Computed values

monoclinic Co₂SiP₄S [C2/m] by PBE → ΔH_f -0.5 eV atom⁻¹
AcMnSi [P4/nmm] by r2SCAN → μ_0M (r2SCAN) 0.00 T
Zr6BSe3 [P6322] by PBE → net magnetic moment μ 0.0 μ_B/atom
tetragonal FeNb₄Si [P4/mcc] by r2SCAN → volumetric mass density 7.79 g cm⁻³, decomposition energy (negative if stable) 79 meV per atom, cohesive energy of the solid 6.10 eV atom⁻¹, D(E_F) 0.91 per eV per atom
orthorhombic Rb₂Te₃ [Cmc2₁] by r2SCAN+rVV10 → average volume per atom 40 Å^3/atom [experiment: Rb2Te3 (Pnma): volume 40.83 Å³/atom (diffraction)]
Cu2Fe2S3 [Cmcm] by r2SCAN+rVV10 → maximum local magnetic moment 2.88 μ_B, volume magnetization μ_0M 0.00 T
tetragonal TaLuKRbO₅ [P4/nmm] by r2SCAN → average volume per atom 16 Å^3/atom
orthorhombic CdCu₂S₂ [C222] by r2SCAN → computed E_g 1.0 eV
trigonal Zr₁₀Sb₇ [P3̄1m], non-spin-polarized by r2SCAN → volumetric mass density 7.70 g cm⁻³, cohesive energy of the solid 5.23 eV atom⁻¹, D(E_F) 0.60 per eV per atom
tetragonal Fe₂LaBaO₆ [P4/mmm] by r2SCAN+U → shear modulus μ 95 GPa, elastic modulus 241 GPa
monoclinic cobalt pyroborate [C2] by r2SCAN+U → average volume per atom 13 Å^3/atom [experiment: Co2B2O5 (P-1): volume 9.05 Å³/atom (diffraction)]
triclinic Cd₁₃Sb₁₀ [P1] by r2SCAN+rVV10 → cohesive energy of the solid 2.02 eV atom⁻¹
beta-trilithium vanadate by r2SCAN+U → volumetric mass density 2.69 g cm⁻³, decomposition energy (negative if stable) -152 meV per atom
tetragonal ThAc₂Te₄ [I4̄2d] by r2SCAN+rVV10 → volumetric mass density 8.54 g cm⁻³, decomposition energy (negative if stable) 106 meV per atom, cohesive energy of the solid 5.07 eV atom⁻¹, D(E_F) 0.94 per eV per atom
NaBeF3 [Pnma] by r2SCAN+rVV10 → computed E_g 7.2 eV
tetragonal Pd₂YO₄ [I4₁/a] by r2SCAN → ΔH_f -1.8 eV atom⁻¹
orthorhombic Al₃Pd₂Ac [Cmcm] by r2SCAN → net magnetic moment μ 0.0 μ_B/atom
monoclinic Fe₂NaRbO₄ [P2₁] by r2SCAN → ΔH_f -1.7 eV atom⁻¹
trigonal Zn₄NaAs₃ [P3̄m1] by r2SCAN → ΔH_f -0.3 eV atom⁻¹
K3Bi5O12 [Pm] by r2SCAN → average volume per atom 15 Å^3/atom
calcite-type scandium orthoborate by DD-r2SCANH → offset of the lowest direct gap above the band gap computed with DD-r²SCANH 0.00 eV
orthorhombic AlHSe [Pbca] by r2SCAN+rVV10 → ΔH_f -0.5 eV atom⁻¹
Y2Pd3ZnSi2 [P21] by r2SCAN → net magnetic moment μ 0.0 μ_B/atom
tetragonal Os₄YB₄ [P4₂/nmc] by r2SCAN → average volume per atom 12 Å^3/atom